DFT results

Task: estimate the PET-MAD, Reuss's bound at 300 K, on a structure that the potential relaxed and DFT didn't result for PtAs2 (space group Pa-3).
Answer: bulk modulus K 126 GPa
Experiment gives it a bulk modulus of 220 GPa (high-pressure equation of state).

Q: What does BEEF-vdW give for monazite-type VLaO4?
A: The calculated E_gap is 3.44 eV.
Experiment gives it a band gap of 3.4 eV (monoclinic monazite, powder, 300 K, diffuse reflectance).

Task: estimate the G0W0 from HSE06 result for Tl2Te3 (space group Cc, #9) (structure relaxed with r2SCAN+rVV10).
Answer: calculated E_gap 0.80 eV
In experiments on Tl2Te3 (C2/c), the band gap is 0.7 eV.

Task: estimate the vdW-DF2 result for scheelite-type WPbO4.
Answer: cell parameter a 5.617 Å and c-axis lattice parameter 12.488 Å
When it is measured, a = 5.432, c = 12.048 Å (290 K, diffraction).

Q: What does evGW0 give for CsB3O5 (space group P2_12_12_1, #19) (r2SCAN-optimized structure)?
A: The calculated minimum vertical gap between the valence and conduction bands is 9.24 eV.
Experimentally, it has an optical gap of 7.42 eV (absorption edge).

Q: What does AM05 give for 2H-MoSe2 (remark: it relaxed far from the starting structure)?
A: The formation enthalpy is -0.72 eV atom⁻¹.
Experiment gives it a formation enthalpy of -234.4 kJ/mol (298 K, fluorine combustion calorimetry).

Q: What does DFT-r2SCAN give for cotunnite-type SnCl2?
A: The cohesive energy (Ec) is 3.09 eV atom⁻¹.
As measured, it has a cohesive energy of 870.6 kJ/mol (atomisation enthalpy at 298 K).

Q: What does rev-vdW-DF2 give for C15 Al2Sc?
A: The volume is 18.0 Å³/atom.

Task: estimate the SCAN result for MoVO5 (space group P4/n, #85).
Answer: cell parameter a 6.574 Å and c-axis lattice parameter 4.258 Å
In experiments on MoVO5 (P4/n), a = 6.608 Å.

Q: What does PET-OMATPES (a learned potential that was trained on r2SCAN), at its own relaxed structure and not DFT's give for AlB2-type UB2?
A: The formation enthalpy is -0.60 eV atom⁻¹.
In experiments on UB2 (P6/mmm), the formation enthalpy is -39.3 kcal/mol (298 K).

Q: What does AM05 give for SnAg2BaS4 (space group I222, #23)?
A: The volume is 24.9 Å³/atom.
When SnAg2BaS4 (I222) is measured, the volume is 24.78 Å³/atom (diffraction).

Q: What does vdW-DF2 give for NiLa3 (space group Pnma, #62)?
A: The net spin moment is 0.00 μB per atom.